r²SCAN+D3(BJ)-ATM predicts that SiO$_2$ (space group Ima2, orthorhombic) has a computed largest energy gap near the Fermi level of 6.410 eV and a computed energy gap between occupied and unoccupied states of 6.410 eV. Experiment gives SiO2 (phase not stated) a band gap of 8.8 eV.
PET-OMat-S+D3(BJ) (machine-learned potential) predicts that Cd$_6$S$_3$Te$_2$Se (space group P31m, trigonal) has a Voigt–Reuss–Hill shear modulus of 11.85 GPa, a Young's modulus E in the Hill approximation of 32.90 GPa, an ω$_{max}$(Γ) of the simulation cell of 261.5 cm^-1, an excess enthalpy over a mechanical mixture of P3m1 Cd$_2$SSe and P3m1 Cd$_2$STe of -0.938 meV/atom, a VRH Poisson's ratio of 0.388 and a longitudinal sound speed in the polycrystalline material of 3.489 km s⁻¹.
r2SCAN predicts that Sr substituting for Ba in BaZnOS (space group Cmcm) (1 in 8) has a computed largest energy gap near the Fermi level of 2.729 eV and a computed energy gap between occupied and unoccupied states of 2.729 eV. Measurements on undoped BaZnOS (Cmcm) find a band gap of 3.9 eV (powder, diffuse reflectance).
r2SCAN predicts that TiGeSi(110) (space group F222, orthorhombic) (film thickness 8.4 Å) has a mean density of states in a window of roughly ±0.2 eV centred on E$_F$ of 0.509 states/eV per atom.
r2SCAN predicts that a Ta-on-W substitution (Ta$_\text{W}$) in tetragonal WSi$_2$ (space group I4/mmm, tetragonal) (-3.6% biaxial strain in the (001) plane, 1/9 doping) (remark: doubtful: it includes the strain energy of another functional's geometry) has an energy of substitution of 0.0 eV.
PBE gives a neutral Cd vacancy in cubic perovskite CsCdF3 (space group Pm-3m) (35-atom cell) an average nearest-neighbor outward relaxation at the defect site of 0.283 Å and a maximum displacement of a host atom from its unrelaxed position of 0.286 Å.
PBE predicts that MoSi$_2$C$_3$(010) (space group Imm2, orthorhombic) (film thickness 9.6 Å) has a workfunction of 5.2 eV.
PET-MAD-S 1.6 (machine-learned potential) predicts that a neutral missing As atom (v$_\text{As}$) in CuPt-type Ga$_2$AsSb (relative to the pure elements, supercell of 28 atoms) has a formation energy of 3.0 eV.
PBE0 gives a P-on-Te substitution (P$_\text{Te}$) in MgZn$_3$S$_3$Te (space group P3m1, trigonal) (substituted fraction x = 1/4) (remark: doubtful) a computed largest energy gap near the Fermi level of 1.445 eV, a total magnetization of the cell of 0.000 μ_B and a largest local magnetic moment (spin contribution) of 0.000 μ_B.
RPBE gives BaSeS$_3$(001) (space group P2$_1$/m, monoclinic) (film thickness 20.4 Å) (remark: doubtful: it includes the strain energy of another functional's geometry) a surface energy σ of 0.0 J/m^2.
LDA predicts that WMoS2Se2 (space group Pm) (remark: doubtful: it includes the strain energy of another functional's geometry) has a formation energy per atom of -0.9 eV atom⁻¹.
PBE+D3(BJ) gives a nanosheet of Sn$_2$S$_3$Se (space group Pm, monoclinic) (layer count 2) a computed E$_g$ of 0.9 eV.
PBEsol predicts that CaZn$_2$Sb$_2$ (space group P$\bar{3}$m1, trigonal) has a formation energy per atom of -0.4 eV atom⁻¹.
vdW-DF-cx gives NbCrN(100) (space group P4/nmm, tetragonal) (film thickness 6.0 Å) a surface energy σ of 3.6 J/m^2.
revTPSS gives Sn substituting for Ni in pyrite-type NiS2 (space group Pa-3) (1 in 8) (remark: doubtful: it includes the strain energy of another functional's geometry) an energy of substitution of 1.1 eV.
PBEsol gives Sn5Pb3S2Se2Te4 (space group P1) a theoretical density of 7.013 g/cm3, an average distance from each atom to its closest neighbor of 2.922 Å, a length of lattice vector a of 7.488 Å, a unit cell dimension b of 8.677 Å, a lattice parameter c of 8.696 Å and an average distance from Pb to its 6 nearest neighbors of 3.086 Å.
PBE gives PdPtGeSi (space group Pmn2$_1$, orthorhombic) (remark: doubtful: it includes the strain energy of another functional's geometry) a formation energy per atom of -0.5 eV atom⁻¹.
PBEsol gives SrSi$_2$(11$\bar{2}$0) (space group R$\bar{3}$m, rhombohedral) (film thickness 7.8 Å) a surface energy σ of 1.0 J/m^2.
PBEsol0 predicts that HfTiO$_4$(001) (space group P2/c, monoclinic) (film thickness 7.6 Å) has a CBM depth below vacuum of 3.2 eV.
MACE-MPA-0 (machine-learned potential) gives WMoC(010) (space group Pna2$_1$, orthorhombic) (film thickness 6.1 Å) a surface energy σ of 3.2 J/m^2.
PW91 predicts that SnSi$_3$O$_8$ (space group C2, monoclinic) has an effective mass of electrons of 0.79 m_0.
PET-MAD-S 1.6 (machine-learned potential) gives the (111) surface of L12 PdAu3 (space group Pm-3m) (4.7 Å film) a surface energy σ of 1.1 J/m^2.
PBEsol predicts that Li$_2$Fe$_2$PAs (space group P4mm, tetragonal) has a bulk elastic modulus of 77 GPa.
r²SCAN+rVV10 gives HfCoNiSi$_2$(010) (space group C2/m, monoclinic) (film thickness 5.5 Å) a workfunction of 4.7 eV.
PBE predicts that a nanosheet of Pt$_2$Pd$_2$Se$_4$Te$_3$S (remark: doubtful) has a CBM depth below vacuum of 3.8 eV.
PBEsol predicts that a neutral Zr-on-Ta antisite (Zr$_\text{Ta}$) (site 3 of 3) in Zr$_2$Ta$_5$C$_7$ (space group P$\bar{1}$, triclinic) (relative to the pure elements, supercell of 28 atoms) has a formation energy of -0.5 eV.
MACE-MPA-0 (machine-learned potential) predicts that Na$_2$Li$_2$TaNb$_3$O$_{12}$ (space group R3, rhombohedral) has a Voigt–Reuss–Hill shear modulus of 47.69 GPa, a Young's modulus E in the Hill approximation of 121.4 GPa, an elastic stiffness constant C$_{11}$ of 162.6 GPa, an elastic stiffness constant C$_{12}$ of 44.58 GPa, an elastic stiffness constant C$_{13}$ of 51.45 GPa and an elastic stiffness constant C$_{33}$ of 185.2 GPa.
PBE+D3(BJ) predicts that B substituting for S in Bi3Te2S (space group P-3m1) (16.7% B) has a length of lattice vector a of 4.274 Å, a lattice parameter c of 23.29 Å, an average bond length at the dopant site (3 nearest neighbors) of 2.475 Å and a lattice volume change on a per-atom basis of -1.235 %.
r²SCAN+D3(BJ) predicts that InGaN$_2$(010) (space group Cm, monoclinic) (film thickness 8.4 Å) has a CBM depth below vacuum of 4.6 eV.
LDA gives Hf4TiSe10 (space group C2/m) (remark: doubtful: it includes the strain energy of another functional's geometry) a formation energy per atom of -1.3 eV atom⁻¹.
SCAN gives 2H-AlN(10$\bar{1}$0) (film thickness 5.4 Å) a CBM depth below vacuum of 2.9 eV. Measurements on AlN (wurtzite, P63mc) find an electron affinity of 1.9 eV (298 K).
MACE-MPA-0 (machine-learned potential) gives a neutral Ge self-interstitial (Ge$_\text{i}$) in Si$_2$GeN$_4$ (space group P2$_1$/m, monoclinic) (relative to the pure elements, supercell of 28 atoms) a formation energy of 3.9 eV.